{"compound": "Co4PdCu", "space_group": "Cm", "method": "HSE06", "calculated bandgap energy [eV]": 0.00}
{"compound": "NbFeSb", "space_group": "P63mc", "method": "r2SCAN", "remark": "doubtful: it includes the strain energy of another functional's geometry", "formation energy per atom [eV per atom]": -0.02}
{"compound": "InSc3N4", "space_group": "Imm2", "system": "on the lattice of GaSc3N4", "method": "PBEsol", "hole effective mass m_h* harmonically averaged over directions [m₀]": 0.517, "Hill shear modulus [GPa]": 51.14, "polycrystalline Young's modulus (Hill) [GPa]": 142.0, "Poisson's ratio (Hill)": 0.388, "v_L (polycrystal) [km/s]": 7.487}
{"compound": "LiLa2TaO6", "space_group": "P21/c", "system": "under 6 GPa pressure", "method": "HSE06", "mean atomic volume [Å³/atom]": 12.3}
{"compound": "ZnHg2S2Se", "space_group": "C2", "method": "r²SCAN0", "remark": "doubtful: it relaxed to a cell whose proportions differ from the given one's by over 8%", "mean atomic volume [Å³/atom]": 23.8}
{"compound": "AlB2-type TiB2", "space_group": "P6/mmm", "experiment": "volume = 8.55 Å³/atom (diffraction)", "method": "r2SCAN", "mean atomic volume [Å³/atom]": 8.5}
{"compound": "C2H6O2S", "space_group": "Cmcm", "method": "LAK", "electron band mass [m₀]": 0.60}
{"compound": "BN", "space_group": "F-43m", "system": "+3.6% [110]/[001] shear strain", "experiment": "unstrained BN (F-43m): refractive index = 2.1 (300 K, infrared)", "method": "HSE06+BSE", "589 nm reflectivity [%]": 14.79, "index of refraction n for 589 nm light": 2.250, "index of refraction n for 193 nm light": 2.590, "extinction coefficient κ (λ = 193 nm)": 0.000}
{"compound": "Ta2SnS4Se2", "space_group": "P3m1", "method": "r²SCAN+D3(BJ)", "volumetric mass density [g/cc]": 6.461, "average nearest-neighbor distance ⟨d_NN⟩ [Å]": 2.554, "lattice constant a [Å]": 3.443, "c lattice constant [Å]": 19.19, "⟨d_NN⟩ (Sn site, 6-fold coordination) [Å]": 2.666}
{"compound": "ZrS2", "system": "2D sheet", "method": "rev-vdW-DF2", "mean 2D Young's modulus [N/m]": 76.97}
{"compound": "Co2Se3", "space_group": "P21/m", "method": "r2SCAN", "mean atomic volume [Å³/atom]": 17.3}
{"compound": "β-ZrSi", "space_group": "Cmcm", "system": "-1% uniaxial strain parallel to [001]", "method": "PBEsol", "density of states N(E) averaged over approximately E_F ± 0.2 eV [states/eV per atom]": 0.265, "average Fermi velocity [10⁵ m/s]": 4.983, "strain energy per atom [meV atom⁻¹]": 0.996, "uniaxial stress (+ tensile, − compressive) [GPa]": -1.966}